First-principles data

Co<sub>3</sub>Si (010) (space group Cmcm, no. 63), 3.7 Å film by r2SCAN+SOC => theoretical band gap 0.00 eV; vs experiment: bulk Co3Si (phase not stated): band gap = 0 eV (metallic, no gap)
Mg<sub>2</sub>ZnCoF<sub>8</sub> (space group P-1, no. 2) by TPSS => theoretical band gap 1.55 eV
VCr5 (space group Cmmm), (010) surface, 6.0 Å film by r²SCAN => theoretical band gap 0.00 eV
BiInSe<sub>3</sub> (100) (space group Pnma, no. 62), 9.8 Å film by HSE06 => theoretical band gap 1.43 eV; vs experiment: BiInSe3 (alloy, R-3m): band gap = 0.85 eV (film, optical)